Calculations on Sc2Pd2CuAu (Amm2) with HSE06 yield a calculated bandgap of 0.0 eV.
Measurements on unstrained LiO (P63/mmc) find an optical gap of 3.0 eV (powder, 295 K, UV/Vis diffuse reflectance). Calculations on hexagonal dilithium peroxide (-0.8% biaxial strain parallel to (10-10)) with HSE06 yield a calculated bandgap of 4.3 eV.
Calculations on HgInNO (Pmc21) with TASK yield a calculated bandgap of 0.0 eV.
Calculations on B2NP (I-42d) (-2.4% biaxial strain in the (001) plane) with SOGGA11 yield a calculated bandgap of 2.0 eV.
In experiments on unstrained CuAl2 (CuAl2 type, I4/mcm), the band gap is 0 eV (a metal, no gap). With HSE06, we obtain for copper dialuminide (Cmcm) (with the lattice vectors of RhAl2) a calculated bandgap of 0.0 eV.
With GAM, we obtain for ordered In0.5Ga0.5Se (C2/c) a calculated bandgap of 1.1 eV.
With HSE12, we obtain for C15 TiCo2 (Fd-3m) (+3% biaxial strain in the (110) plane, other dimensions held) a calculated bandgap of 0.0 eV.
With HSE06, we obtain for ordered Rb1.75Li0.25O (P-43m) a calculated bandgap of 2.7 eV.
With HSE06, we obtain for CsMgAs (P4/nmm) a calculated bandgap of 1.9 eV.
Calculations on LiCuIn2Te4 (I-42m) with B3LYP yield a calculated bandgap of 1.3 eV.
Calculations on In2ZrF6 (P-3m1) (-3.6% biaxial strain parallel to (0001)) with LDA yield a calculated bandgap of 2.9 eV.
With HSE06, we obtain for Ca3GeO5 (P-43m) a calculated bandgap of 4.1 eV.
As measured, LaLuO3 (Pnma) has an optical gap of 5.6 eV (at an unstated temperature, on a single crystal). Calculations on perovskite lanthanum lutetium oxide (+2% biaxial strain parallel to (001)) with ωB97X yield a calculated bandgap of 11.3 eV.
Calculations on CdHg2In3Sb3S3 (Cm) with AM05 yield a calculated bandgap of 0.0 eV.
With HSE06, we obtain for CoCuIn3 (P3m1) a calculated bandgap of 0.0 eV.
Calculations on PtSeSO8 (Cm) (-0.8% biaxial strain parallel to (010)) with HISS yield a calculated bandgap of 4.6 eV.